Calculations on tetragonal TaNb₅Si₄ in P4/m with PET-OMat-S (machine-learned potential) yield a bulk modulus of 192 GPa. With PET-OMat-S (machine-learned potential), we obtain for orthorhombic AlPd₂Ga in Cmcm a VRH shear modulus G of 36.92 GPa, an E_VRH of 101.7 GPa, a VRH Poisson's ratio of 0.377, a polycrystalline longitudinal sound velocity of 4.639 km/s, a polycrystalline transverse sound velocity of 2.063 km/s and a θ_D from elastic constants of 282.2 K. With r²SCAN, we obtain for rock-salt cadmium selenide ((110)-plane biaxial strain: -2.4%) a volume per atom of 22.4 A^3/atom. As measured, unstrained CdSe (P63mc) has a volume of 28.05 Å³/atom (diffraction). With r²SCAN, we obtain for trigonal PbGe₄C in P3m1 a volume per atom of 20.9 A^3/atom.